Simulation summary

Calculations on SrMgBeN2 in I4mm with DFT-PBEsol yield a formation energy of -0.7 eV/atom. Calculations on PdRh2 in No. 71 with DFT-PBEsol yield a Poisson's ratio (Hill average) of 0.297, a longitudinal speed of sound in a polycrystal of 5.854 km/s, a transverse speed of sound in a polycrystal of 3.147 km/s and an elastic Debye temperature of 435.8 K. Calculations on In2Al2NSb3 in No. 156 with AM05 yield a volume of 27 Å³/atom. Calculations on La2Ti2O7 in No. 12 with DFT (r2SCAN) (remark: doubtful) yield a hole mass (harmonic mean over directions) of 1.609 m_e. Calculations on PtCuS2 in No. 53 with MS-PBEl yield a volume of 18 Å³/atom. With PET-OMat-S+D3(BJ) (machine-learned potential), we obtain for Li2CaO2 in No. 164 a volume of 10 Å³/atom. With DFT-PBEsol, we obtain for PbHg4Se4Te in No. 119 a computed band gap of 0.0 eV. With r²SCAN+D3(BJ), we obtain for C4N6 in No. 64 (at 4 GPa) a volume of 11 Å³/atom. When C4N6 (Cmce) at ambient pressure is measured, the volume is 14.21 Å³/atom (150 K, diffraction). With r²SCAN+D3(BJ)-ATM, we obtain for KLuO2 in P63/mmc (on the lattice of KYO2) a static dielectric constant of 15. Calculations on SnNbGe2 in Pmc21 with PET-OMat-S (machine-learned potential) yield a volume of 20 Å³/atom. With rev-vdW-DF2, we obtain for ordered Sn0.375Si0.125Ge0.5 in No. 38 ((100) in-plane biaxial strain of +1%) a density of states within about 0.2 eV of the Fermi level of 0.112 states/eV per atom, an energy relative to the unstrained cell of 1.758 meV/atom and a mean in-plane stress, positive in tension of 0.915 GPa. With r²SCAN+D3(BJ), we obtain for Rb2PdO2 in No. 71 a computed band gap of 1.5 eV. Calculations on SrSbAsO6 in No. 149 (fixed BaSbAsO6 cell) with HSE06+BSE yield a binding energy of the lowest direct exciton of 0.720 eV and a refractive index at 589 nm with excitons of 1.923. Calculations on CoPtBr6 in No. 148 with DFT-PBEsol yield a volume of 24 Å³/atom. Calculations on Hg3Al3S3IBr2 in P31m with DFT-PBEsol yield a volume of 28 Å³/atom. Calculations on inverse Heusler Mn2RuSn in F-43m with PET-OMat-S (machine-learned potential) yield a volume of 15 Å³/atom.